monoclinic MgH2TeO5 [C2/c, #15]; GGA-PBEsol; ⟨d⟩ from the Te site to its 4 NNs 1.827 angstrom
monoclinic ScBAl2N4 [Pm, #6]; PET-OMat-S (machine-learned potential); volume 10 Å³/atom
rhombohedral Hf2Ti2CrC5 [R-3m, #166], -1% (0001) biaxial strain; GGA-PBEsol; density of states N(E) averaged over approximately EF ± 0.2 eV 0.248 states/eV per atom; E(ε) − E(0) 3.879 meV atom⁻¹; average in-plane stress (tensile positive) -5.798 GPa
trigonal BeZn3Te4 [P3m1, #156]; GGA-PBEsol (remark: without LO-TO splitting); top zone-centre optical mode 462 cm^-1
hexagonal TaCrN2 [P-6m2, #187], at 6 GPa; GGA-PBEsol; density of states N(E) averaged over approximately EF ± 0.2 eV 0.665 states/eV per atom; average vF 2.252 10⁵ m/s; spin polarization near the Fermi level 40.32 %; highest spin magnetic moment among all atomic sites 0.594 μ_B
hcp rhodium [P6_3/mmc, #194]; GGA-PBE; density of states N(E) averaged over approximately EF ± 0.2 eV 1.713 states/eV per atom; average vF 3.918 10⁵ m/s
trigonal Sr3ZrSn2O9 [P-3m1, #164]; SevenNet-l3i5 (machine-learned potential); volume 14 Å³/atom
Cu2GaInO4 [P-3m1]; GGA-PBEsol; CBM effective mass 0.48 m_0
rock salt thorium mononitride; MS2; volume 17 Å³/atom; vs measured: volume 17.01 Å³/atom (diffraction)
tetragonal WSiO4 [I4_1md, #109]; r²SCAN+rVV10; calculated VBM–CBM gap 0.6 eV
trigonal Al3B5N8 [P3m1, #156], at 2 GPa; PBE+D3(BJ); relative change in volume ΔV/V0 -4.784 %
gamma-Nb4N3, ε_biax = +3% in the (100) plane, all other strains zero; GGA-PBEsol; average distance from each atom to its closest neighbor 2.185 angstrom; shortest Nb nearest-neighbour distance 2.181 angstrom; maximum first-shell Nb–neighbour separation r_max 2.247 angstrom
monoclinic CdNi3O4 [C2/m, #12], sheared by +1.5% between the [100] and [001] axes; GGA-PBEsol; average distance from each atom to its closest neighbor 2.083 angstrom; shortest Ni nearest-neighbour distance 2.017 angstrom; maximum first-shell Ni–neighbour separation r_max 2.149 angstrom
orthorhombic Mg5ZnO6 [Cmmm, #65]; GGA-PBEsol; maximum first-shell Mg–neighbour separation r_max 2.121 angstrom
SnPbSi [P3m1]; revPBE; density of states N(E) averaged over approximately EF ± 0.2 eV 0.264 states/eV per atom
SrBaTi2O6 [P4/mmm], +2% biaxial strain in the (001) plane, other dimensions held; r²SCAN+D3(BJ); CBM effective mass 0.65 m_0
hexagonal Ag2Hg [P6/mmm, #191]; PBE+D3(BJ) (remark: doubtful); average vF 10.80 10⁵ m/s
monoclinic GaInN2 [Cm, #8]; GGA-PBE; volume 14 Å³/atom
1T-niobium diselenide [P-3m1, #164], ε_biax = -1.5% in the (0001) plane, all other strains zero; GFN1-xTB (tight binding); density of states N(E) averaged over approximately EF ± 0.2 eV 1.158 states/eV per atom; average vF 2.248 10⁵ m/s; E(ε) − E(0) 2.973 meV atom⁻¹; average in-plane stress (tensile positive) -2.159 GPa
trigonal MgCdCuO3 [P3m1, #156]; PW91 (remark: doubtful: it includes the strain energy of another functional's geometry); formation energy -1.3 eV atom⁻¹
orthorhombic SnHfSi2O8 [Imm2, #44], -0.8% (001) biaxial strain; HSE06@PBE; calculated lowest direct band-gap energy E_dir 4.896 eV
tetragonal vanadium dioxide [I4/mmm, #139], spins antiparallel between neighbouring (001) planes; GGA-PBE; magnetic moment 0.0 μB/atom
In [Im-3m]; GGA-PBEsol; density of states N(E) averaged over approximately EF ± 0.2 eV 0.462 states/eV per atom; average vF 15.13 10⁵ m/s; C11 43.62 GPa; C12 46.64 GPa; C44 11.32 GPa
ZrTiMoSi6 [P2]; rev-vdW-DF2 (remark: doubtful: it includes the strain energy of another functional's geometry); formation energy -0.5 eV atom⁻¹
rhombohedral Ga5B2N7 [R3m, #160]; r2SCAN meta-GGA; lattice parameter along the a axis 3.034 angstrom; c 52.08 angstrom; mass density 5.619 g/cm³; average distance from each atom to its closest neighbor 1.777 angstrom
SiGe7 [P3m1], -4.5% uniaxial strain along [0001]; DFT-LDA; σ_uniaxial (tensile > 0) -7.282 GPa
orthorhombic Pt3Cd3Ga2 [Pmm2, #25]; SevenNet-l3i5 (machine-learned potential); compression modulus 88 GPa
Fe2W Laves phase; EAM (force field); volume 13 Å³/atom
orthorhombic Fe2RuPd2Ni3 [Pmm2, #25], -0.75% (010) biaxial strain; PW91; density of states N(E) averaged over approximately EF ± 0.2 eV 0.947 states/eV per atom; spin polarization near the Fermi level -13.65 %; highest spin magnetic moment among all atomic sites 3.080 μ_B
AlB2-type vanadium diboride [P6/mmm, #191], -2% (0001) biaxial strain; GGA-PBEsol; volume 7 Å³/atom; vs measured: unstrained VB2 (P6/mmm): volume 7.82 Å³/atom (diffraction)
tetragonal MnCo3 [P4/mmm, #123], -1% (001) biaxial strain; GGA-PBEsol; lattice parameter along the a axis 2.753 angstrom; c 5.790 angstrom; mass density 8.769 g/cm³; average distance from each atom to its closest neighbor 2.417 angstrom; shortest Co nearest-neighbour distance 2.409 angstrom; maximum first-shell Co–neighbour separation r_max 2.443 angstrom
trigonal SrMg2As2 [P-3m1, #164]; GGA-PBE; volume 25 Å³/atom